DFT results

Within hybrid DFT (HSE06), a neutral vacant Cd site (Va_Cd) in CdPtF6 (R-3, rhombohedral) (32-atom simulation cell) is found to have a theoretical maximum gap around the Fermi energy of 2.774 eV, a theoretical energy gap between occupied and unoccupied states of 0.000 eV, a M_tot per cell of 2 Bohr magnetons and a maximum spin magnetic moment on a single atom of 0.257 Bohr magnetons.
Li2SnN2 (P-3m1) was studied in DFT (LDA), where its theoretical maximum gap around the Fermi energy equals 2.078 eV and its theoretical energy gap between occupied and unoccupied states equals 2.078 eV.
P substituting for Si (site 1 of 5) in SnSi5C6 (P3m1) (1 in 15) was studied in DFT (PBE), where its theoretical maximum gap around the Fermi energy equals 1.126 eV and its theoretical energy gap between occupied and unoccupied states equals 0.000 eV.
Within DFT (PBE), caesium hafnium chloride (Fm-3m, cubic) is found to have a theoretical maximum gap around the Fermi energy of 4.239 eV and a theoretical energy gap between occupied and unoccupied states of 4.239 eV. Experiment gives it an optical gap of 5.6 eV (powder, photoluminescence excitation maximum of the intrinsic 375 nm emission).
Within PBEsol0, a neutral vacant Ge site (Va_Ge) (6-fold site) in ordered Sn1.5Ge1.5N4 (R-3m, rhombohedral) (28-atom simulation cell) is found to have a theoretical maximum gap around the Fermi energy of 0.322 eV, a theoretical energy gap between occupied and unoccupied states of 0.000 eV, a M_tot per cell of 4 Bohr magnetons and a maximum spin magnetic moment on a single atom of 0.450 Bohr magnetons.
Within GFN1-xTB (tight binding), ordered Ge0.6Si0.4 (R3m, rhombohedral) is found to have a theoretical maximum gap around the Fermi energy of 0.232 eV and a theoretical energy gap between occupied and unoccupied states of 0.232 eV. Experimentally, Ge0.6Si0.4 (alloy, amorphous) has an optical gap of 1.41 eV (film, hydrogenated alloy).
Within DFT (PBEsol), a neutral Na-on-W antisite in Na2WO4 (Fd-3m) (56-atom cell) is found to have a theoretical maximum gap around the Fermi energy of 4.013 eV and a theoretical energy gap between occupied and unoccupied states of 0.000 eV.
hexagonal trisodium phosphide (P63/mmc, hexagonal) was studied in HSE06@PBE, where its theoretical maximum gap around the Fermi energy equals 1.080 eV and its theoretical energy gap between occupied and unoccupied states equals 1.080 eV.
Ga8Te2Se5S (P3m1, trigonal) was studied in PBE0@PBE, where its theoretical maximum gap around the Fermi energy equals 1.683 eV and its theoretical energy gap between occupied and unoccupied states equals 1.683 eV.
Within DFT (r2SCAN), BaSrZrGeO6 (F-43m, cubic) is found to have a theoretical maximum gap around the Fermi energy of 4.696 eV and a theoretical energy gap between occupied and unoccupied states of 4.696 eV.
A neutral Sn-on-Si antisite (next to 4 Si) in SnSi7 (P-43m) (32-atom cell) was studied in rSCAN, where its theoretical maximum gap around the Fermi energy equals 0.370 eV and its theoretical energy gap between occupied and unoccupied states equals 0.370 eV.
A neutral vacant Mg site (Va_Mg) (site 3 of 8) in magnesium monosulfide (P3m1, trigonal) (64-atom simulation cell) was studied in optB86b-vdW, where its theoretical maximum gap around the Fermi energy equals 2.672 eV and its theoretical energy gap between occupied and unoccupied states equals 0.309 eV.
Within DFT (PBE), a neutral vacant In site (Va_In) (site 3 of 3) in ordered Sc0.5In0.5N (Amm2, orthorhombic) (24-atom simulation cell) is found to have a theoretical maximum gap around the Fermi energy of 0.891 eV and a theoretical energy gap between occupied and unoccupied states of 0.000 eV.
Al at the Hg position (Al_Hg) (site 3 of 3) in ordered Hg0.5Zn0.5S (P3m1, trigonal) (1/9 substitution) was studied in DFT (PBEsol), where its theoretical maximum gap around the Fermi energy equals 0.249 eV and its theoretical energy gap between occupied and unoccupied states equals 0.000 eV.
Within hybrid DFT (HSE06), SnGe3SSe3 (R3m, rhombohedral) is found to have a theoretical maximum gap around the Fermi energy of 0.473 eV and a theoretical energy gap between occupied and unoccupied states of 0.473 eV.
Within DFT (PBEsol), Al at the Sn position (Al_Sn) in rutile tin(IV) oxide (1/8 substitution) is found to have a theoretical maximum gap around the Fermi energy of 1.312 eV and a theoretical energy gap between occupied and unoccupied states of 0.000 eV. Experimentally, undoped SnO2 (rutile, P42/mnm) has a band gap of 3.54 eV (298 K, direct).
PtSiS (P213, cubic) was studied in r2SCANh, where its theoretical maximum gap around the Fermi energy equals 2.041 eV and its theoretical energy gap between occupied and unoccupied states equals 2.041 eV.
Sn at the In position (Sn_In) in indium orthovanadate-III (Sn doping level: 25%) was studied in PBE0, where its theoretical maximum gap around the Fermi energy equals 3.523 eV and its theoretical energy gap between occupied and unoccupied states equals 0.000 eV.
Within hybrid DFT (HSE06), LaYSc2O6 (R3, rhombohedral) is found to have a theoretical maximum gap around the Fermi energy of 5.827 eV and a theoretical energy gap between occupied and unoccupied states of 5.827 eV.
Within SCAN, a substitutional Si atom (Si_C) in carbon (Fd-3m, cubic) (1/54 substitution) is found to have a theoretical maximum gap around the Fermi energy of 4.210 eV and a theoretical energy gap between occupied and unoccupied states of 4.210 eV. When undoped C (diamond, Fd-3m) is measured, the band gap is 5.4 eV (0 K).
P substituting for Se in a sheet of In2SeS (1 in 9) was studied in HSE06@PBE, where its theoretical maximum gap around the Fermi energy equals 1.099 eV, its theoretical energy gap between occupied and unoccupied states equals 0.909 eV, its M_tot per cell equals 1 Bohr magnetons and its maximum spin magnetic moment on a single atom equals 0.203 Bohr magnetons.
Within DFT (PBEsol), Sn3Si3N8 (Pm) is found to have a theoretical maximum gap around the Fermi energy of 1.417 eV and a theoretical energy gap between occupied and unoccupied states of 1.417 eV.
A neutral Si self-interstitial (Si_i) in silicon(IV) oxide (I-4, tetragonal) (36-atom simulation cell) was studied in DFT (PBE), where its theoretical maximum gap around the Fermi energy equals 2.565 eV and its theoretical energy gap between occupied and unoccupied states equals 1.623 eV. As measured, undoped SiO2 (phase not stated) has a band gap of 9.0 eV (indirect).
Within hybrid DFT (HSE06), CuPt-ordered InGaAs2 (R3m) is found to have a theoretical maximum gap around the Fermi energy of 0.617 eV and a theoretical energy gap between occupied and unoccupied states of 0.617 eV. In experiments on Ga0.5In0.5As (alloy), the band gap is 0.8 eV (polycrystal, 100 K, direct, n = 5e16 to 2.5e18 cm-3, photoconductivity).